Simulation summary

| Formula | Symmetry | Case | Theory | Result | measured |
|---|---|---|---|---|---|
| fluorite-type LuH2 | Fm-3m | at 2 GPa | LDA | density of states within about 0.2 eV of the Fermi energy 0.190 states/eV per atom; Fermi-surface average of v_F 7.150 10⁵ m/s; orientationally averaged unscreened plasma frequency 5.187 eV; direction-averaged resistivity scaling figure of merit (ρ_0λ) 13.36 10⁻¹⁶ Ω m² | - |
| NiSi2 | Fm-3m | at 15 GPa | GFN1-xTB (tight binding) | volume 13.3 Å^3/atom | NiSi2 (Fm-3m) at ambient pressure: volume = 13.17 Å³/atom (diffraction) |